Simulation summary

Zr10Cu4InGa (space group Cmmm), at a pressure of 15 GPa | r²SCAN | volume per atom 17 A^3/atom
ZrTiPd2Si2 (space group R3m) | HSE06 | volume per atom 17 A^3/atom
FeTi2S4 (space group F-43m), ε_biax = +1.5% in the (111) plane | PET-OMat-S (machine-learned potential) | volume per atom 18 A^3/atom
YAuSi (space group P63/mmc) | r²SCAN | volume per atom 21 A^3/atom [experimental value: YAuSi (P63mc): volume 20.03 Å³/atom (diffraction)]
MnTe (space group F-43m), ε_biax = +0.75% in the (111) plane | PBEsol | volume per atom 31 A^3/atom [experimental value: unstrained MnTe (P63/mmc): volume 25.70 Å³/atom (300 K, diffraction)]
SrCu4P3 (space group P4/mmm) | BLYP | volume per atom 17 A^3/atom
Ge2N2O (space group Cmc21), -1% uniaxial strain along [010] | PET-OMat-S (machine-learned potential) | volume per atom 14 A^3/atom [experimental value: unstrained Ge2N2O (Cmc21): volume 13.68 Å³/atom (diffraction)]
KNaZn3O4 (space group Cm) | PBEsol | volume per atom 13 A^3/atom